crystal; symmetry; case; theory; remark; result; expt.
Si3Ge3N8; Pm, #6; neutral Si vacancy (V(Si)) (site 2 of 3), 28-atom cell; PBEsol+D3(BJ); -; "theoretical maximum gap around the Fermi energy 2.112 eV; theoretical HOMO-LUMO energy gap ΔEHL 0.000 eV"; -
sodium tin nitride (NaSnN); P63mc, #186; (11-20) facet, 8.3 Å film; r²SCAN; -; E_vac − E_VBM 3.55 eV; -
chromium diboride; -; (11-20)-oriented film, about 7 Å thick; GGA-PBE; -; net magnetic moment μ 0.00 μB/atom; -
TiGeO4; Cmmm, #65; (010) facet, 9.6 Å film; PBE+U; doubtful: it includes the strain energy of another functional's geometry; surface energy σ 1.08 J m⁻²; -
ScGaAl2O6; R3; -; GGA-PBE; -; theoretical energy band gap 4.23 eV; -
titanium nickel germanide (TiNiGe); Pnma, #62; (010) facet, 3.8 Å film; r²SCAN; -; "average distance from each atom to its closest neighbor 2.359 Å; film thickness (nucleus to nucleus) 2.407 Å; minimum distance between any two atoms 2.327 Å"; -
tin monophosphide; P-3m1, #164; Pb atom occupying a Sn lattice site (Pb(Sn)), 1 in 18; PBE+D3(BJ); -; DOS within ~0.4 eV of EF 0.200 states/eV per atom; -
calcium manganese nitride (Ca6MnN5); P63/mcm, #193; -; GGA-PBEsol; -; "lattice parameter a 6.155 Å; lattice parameter c 12.20 Å"; a = 6.227, c = 12.312 Å (powder X-ray diffraction)